Computed values

formula & symmetry & case & expt. & theory & remark & result \\
\hline
GaCu$_{2}$Sr & C2/m & - & - & LDA & doubtful & density of states within about 0.4 eV of the Fermi energy 0.526 states/eV per atom \\
zinc oxide & - & +2.4% (10-10) biaxial strain, out-of-plane dimension fixed & ZnO (P63mc): highest zone-centre phonon 552 cm⁻¹ (the silent B1 mode, at 10 K, by inelastic neutron scattering, on a single crystal) & PBEsol & without LO-TO splitting & top zone-centre optical mode 497 cm-1 \\